Simulation summary

When Sr₂CuNiCoFeN₄ (P1̄) is calculated with r2SCAN, the largest atom-resolved magnetic moment is 2.67 μ_B, the volume magnetization μ0M is 0.00 T and the abs(P(EF)) is 0.00 %.
When Ni₃TiO₅ (R3̄m) is calculated with r2SCAN+U (remark: the magnetic order is undecided), the largest atom-resolved magnetic moment is 1.69 μ_B, the volume magnetization μ0M is 0.38 T and the energy advantage of parallel spin alignment over the best alternative arrangement is -50 meV per magnetic atom.
When Ti₃Nb₂Mn₅ (C2/m) is calculated with r2SCAN (remark: the magnetic order is undecided), the largest atom-resolved magnetic moment is 2.82 μ_B, the volume magnetization μ0M is 0.29 T and the abs(P(EF)) is 1 %.
In the lab, SrTcO3 (perovskite, Pnma) shows an ordered moment of 1.9 μB (powder, for Tc, earlier experiment). We ran r2SCAN on tetragonal perovskite SrTcO₃ and found that its largest atom-resolved magnetic moment is 1.49 μ_B, its volume magnetization μ0M is 0.00 T and its energy advantage of parallel spin alignment over the best alternative arrangement is -369 meV per magnetic atom.